Computed values

According to DFT-LDA, ZrPd5Ga [P4/mmm] (remark: doubtful: it includes the strain energy of another functional's geometry) has a heat of formation of -0.7 eV per atom.
At the r2SCAN meta-GGA level, CuZnHgBTe4 [I-4] shows a calculated smallest direct gap of 0.561 eV.
At the r2SCAN-L level, K2BiRuO6 [Fm-3m] shows a net magnetic moment μ of 0.1 μ_B/atom.
At the DFT-LDA level, SrGe2Se3 [Immm] shows a volume of 24 Å³ per atom.
At the DFT (PBEsol) level, AuGeSb [F-43m] shows a N(E) within ~0.2 eV of E_F of 0.271 states/eV per atom, an average Fermi velocity of 7.774 10⁵ m/s, a Hill shear modulus of 20.47 GPa, an E_VRH of 57.09 GPa, a c11 of 127.6 GPa and a c12 of 71.80 GPa.
According to r2SCAN meta-GGA, BaTi2ZrO6 [P4/mmm] has a heat of formation of -3.1 eV per atom.
At the MACE-MPA-0 (machine-learned potential) level, MnFe2Co3 [C2/m] shows a lowest Γ-point phonon frequency excluding acoustic modes (imaginary reported as negative) of 104.1 cm-1.
According to rev-vdW-DF2, BeCu2GeS4 [I-4] (-1.5% biaxial strain in the (001) plane) has a calculated smallest direct gap of 1.064 eV.
According to PET-OMAD-S (machine-learned potential), V9Se8 [P1] has a bulk modulus B of 99 GPa.
According to DFT (PBEsol), Sc5Sb4Se [I4/m] (on the lattice of Sc5As4Se) has a N(E) within ~0.2 eV of E_F of 0.257 states/eV per atom.
According to r2SCAN meta-GGA, Cs2MgCdAg2S4 [C222] has an onset energy of strong light absorption (abs. coeff. 10/μm) of 3.580 eV, a reflectance at 589 nm of 15.58 %, a refractive index n (λ = 589 nm) of 2.304, a k at 589 nm of 0.000, a refractive index n (λ = 193 nm) of 1.829 and a k at 193 nm of 1.487.
According to r2SCAN meta-GGA, CoNiAs [P4/nmm] has a N(E) within ~0.2 eV of E_F of 0.302 states/eV per atom.
According to r2SCAN meta-GGA, PbCd4Se5 [Imm2] (-1.5% uniaxial strain along [001]) has a m_e* of 0.61 mₑ.
According to SOGGA, KNa2Pb2Cl8 [P-1] (remark: doubtful: it includes the strain energy of another functional's geometry) has a heat of formation of -1.3 eV per atom.
At the SG4 level, NbRuCu [I4mm] shows a c13 of 158.1 GPa, a c33 of 361.5 GPa, a c44 of 81.39 GPa and a ν_VRH of 0.371.
At the DFT (PBEsol) level, Ba2TaPt4Si3 [P-4m2] shows a N(E) within ~0.2 eV of E_F of 0.588 states/eV per atom, a Hill shear modulus of 43.55 GPa, an E_VRH of 117.1 GPa, a c11 of 189.7 GPa, a c12 of 91.00 GPa and a c13 of 99.17 GPa.
According to HSE06+D3, CClN [I4mm] (at 3 GPa) has a cell length a of 4.561 Å, a lattice constant c of 5.485 Å, a density of 1.789 g/cm^3, a mean nearest-neighbour distance of 1.302 Å, a min. Cl–1NN distance of 1.595 Å and a distance from Cl to its farthest first-shell neighbor of 1.595 Å.
According to r2SCAN+rVV10, HgCN2 [P21/c] has a volume of 15 Å³ per atom. Experimentally, it has a volume of 15.25 Å³/atom (diffraction).
At the B1WC level, ordered Mg0.75Zn0.25S0.25Te0.25Se0.5 [Amm2] (on the lattice of Cd3ZnSTeSe2) shows a calculated electronic band gap of 1.7 eV.
According to EAM (force field), Ti3MoCu3 [R3m] (at 1.5 GPa) has a volume of 15 Å³ per atom.
According to rev-vdW-DF2, Fe5Pt4Ni [P4/mmm] has a N(E) within ~0.2 eV of E_F of 0.700 states/eV per atom, a DOS spin polarization near E_F of -40.23 % and a largest local spin magnetic moment μ_spin of 2.793 Bohr magnetons.
According to optB88-vdW, Sb3S2 [I4/mmm] has a N(E) within ~0.2 eV of E_F of 0.641 states/eV per atom.
According to PBEsol+SOC, FeNi5 [P-62m] has a net magnetic moment μ of 0.9 μ_B/atom.
At the SCAN level, beta-BeO (+3% biaxial strain in the (100) plane) shows an onset energy of strong light absorption (abs. coeff. 10/μm) of 8.451 eV, a reflectance at 589 nm of 6.393 %, a refractive index n (λ = 589 nm) of 1.677, a k at 589 nm of 0.000, a refractive index n (λ = 193 nm) of 1.817 and a k at 193 nm of 0.000. In experiments on unstrained BeO (P63mc), the refractive index is 1.718 (powder, fired at 1700 C).
According to r2SCAN meta-GGA, B4PAsSb2 [Amm2] has a cell length a of 3.498 Å, a lattice parameter b of 6.996 Å, a lattice constant c of 9.983 Å, a density of 5.338 g/cm^3 and a mean nearest-neighbour distance of 2.088 Å.
At the SevenNet-0 (machine-learned potential) level, Sc2Pt6B [Fm-3m] shows a longitudinal wave velocity of the polycrystalline aggregate of 4.089 km s⁻¹, a polycrystalline transverse sound velocity of 1.113 km s⁻¹ and a Θ_D (elastic) of 151.6 K.
According to DFT (PBEsol), PuAsTe [P4/nmm] has a volume of 24 Å³ per atom.
According to LMBJ, Mg2C3 [Pnnm] (remark: doubtful) has a m_h* (harmonic average over directions) of 1.422 mₑ.
At the MS1 level, PdSn4 [Ccce] (+2% uniaxial strain along [100]) (remark: doubtful: the cell may not be fully relaxed) shows a volume of 24 Å³ per atom. When unstrained PdSn4 (Ccce) is measured, the volume is 23.55 Å³/atom (diffraction).
According to r2SCAN+SOC, W2Ta3Ni [P4/mmm] (+4.5% shear strain between [001] and [100]) has a calculated electronic band gap of 0.0 eV.
According to r2SCAN-L, Ta3Si5Ge [C2] has a heat of formation of -0.3 eV per atom.
According to DFT (PBEsol), BiSbSe3 [P-1] has a m_e* of 0.11 mₑ.